[r²SCAN+rVV10, for the best-conducting or the mean polarisation] NaTa2O5 (Cmmm): energy of the lowest-lying plasmon mode for the most conducting or the mean polarization = 2.34 eV
[HSE06] GeSi₂ (Cmc2₁): computed band-gap energy = 0.95 eV
[r2SCAN] LiCaGa (Pnma): density = 2.94 g/cc, formation energy with respect to competing phases = 40 meV atom⁻¹, atomization energy per atom = 2.50 eV atom⁻¹, DOS(E_F) = 0.23 per eV per atom
[r²SCAN+rVV10] CdCN2 (R-3m): cell volume per atom = 13.0 Å³/atom [experiment: volume = 13.10 Å³/atom (diffraction)]
[HSE06] BiAsO4 (I41/a): computed lowest direct bandgap = 4.59 eV, computed energy gap including spin-orbit interaction = 3.87 eV, density = 7.63 g/cc, formation energy with respect to competing phases = 17 meV atom⁻¹ [experiment: density = 7.64 g/cm³ (tetrarooseveltite, scheelite type, from X-ray cell)]
[r²SCAN+rVV10] CaAgI₃ (R3̄c): density = 4.67 g/cc, formation energy with respect to competing phases = 56 meV atom⁻¹, atomization energy per atom = 3.11 eV atom⁻¹
[r²SCAN+rVV10] SrSb4 (Im-3m): density = 5.44 g/cc, formation energy with respect to competing phases = 658 meV atom⁻¹, atomization energy per atom = 2.46 eV atom⁻¹, DOS(E_F) = 0.63 per eV per atom
[r²SCAN+D4] NbS₂Br₂ (P1̄): minimum splitting between the top two valence bands near the VBM = 0.71 eV, minimum eigenvalue of the hole effective-mass tensor = 1.47 m₀, hole effective mass in the heaviest direction = 10.59 m₀, VB1–VB2 splitting at the VBM = 1.13 eV, energy separation between the CBM and the opposite-spin conduction band edge = 0.00 eV, depth of the highest opposite-spin valence state below the valence band maximum = 0.00 eV
[r2SCAN] Zr6NiAl2 (P-62m): enthalpy of formation = -0.37 eV atom⁻¹
[r²SCAN+rVV10] Ac₃GaBr₃ (Pm3̄m): density = 6.45 g/cc, formation energy with respect to competing phases = 26 meV atom⁻¹, atomization energy per atom = 4.25 eV atom⁻¹, DOS(E_F) = 0.21 per eV per atom
[HSE06] Cd₂SiO₄ (cadmium orthosilicate) (I4/mmm): enthalpy of formation = -1.64 eV atom⁻¹
[r²SCAN, from the optical spectrum] ThSbTe2 (Amm2): intraband plasma frequency = 5.08 eV